Computed values

Al4Eu (No. 139)
functional: PBEsol
density of states within about 0.4 eV of the Fermi level: 0.689 states/eV per atom
spin polarisation near the Fermi level: 49.77 %
largest spin moment on one atom: 6.713 μB

Ge2Ru (No. 225), (111) face, 6.8 Å film
functional: MACE-MPA-0 (machine-learned potential)
surface energy: 0.57 J/m²

Co6Ga2HfNbTa2 (No. 156)
functional: MACE-MPA-0 (machine-learned potential)
formation energy: -0.32 eV per atom

NbP2Ta (No. 7), (010) face, 4.7 Å film
functional: HSE06
work function: 4.64 eV

Al2NbRuTi (No. 107), (110) face, 8.7 Å film
functional: r2SCAN
mean distance to the nearest neighbour: 2.592 Å
distance between the film's outermost nuclei: 6.811 Å
shortest distance between two atoms: 2.464 Å

CdPbSSe (No. 119)
functional: PBE
density of states within about 0.4 eV of the Fermi level: 0.148 states/eV per atom

rock-salt HfN (Fm-3m)
functional: PBE+rVV10L
remark: doubtful
density of states within about 0.4 eV of the Fermi level: 0.303 states/eV per atom

boron nitride (BN) (No. 187), 2D form, 2 layers
functional: PBE
remark: doubtful
ionization potential: 5.82 eV

zinc-blende indium(III) nitride
functional: PBE
lattice constant a: 5.039 Å
density: 6.689 g/cm³
mean distance to the nearest neighbour: 2.182 Å
shortest distance between two atoms: 2.182 Å
expt.: a = 4.98 Å (3C, 298 K), density = 6.97 g/cm³ (cubic, X-ray)

N2NbTa (No. 44), (100) face, 5.8 Å film
functional: LDA
surface energy: 3.47 J/m²

CdF6Sn (No. 148), neutral Cd vacancy, 32-atom cell
functional: PBE
mean outward shift of the defect site's first shell of neighbours: 0.165 Å
largest shift of a host atom: 0.233 Å

MoS2, neutral S-on-Mo antisite in a sheet, 36-atom cell
functional: HSE06@PBE
ionization potential: 5.60 eV

AlCdGaS4 (No. 82)
functional: PBEsol
transverse speed of sound in a polycrystal: 2.507 km/s
elastic Debye temperature: 296.0 K

A15 V3Si (Pm-3n), As substituting for Si, 25% As
functional: PBE
remark: doubtful
density of states within about 0.4 eV of the Fermi level: 1.050 states/eV per atom

layered lithium cobaltate (No. 166)
functional: PBEsol
volume: 7.9 Å³ per atom
expt.: volume = 8.04 Å³/atom (298 K, diffraction)

Br6SnZn (No. 146), 2D form, 2 layers
functional: HSE06@PBE
theoretical smallest direct gap: 3.034 eV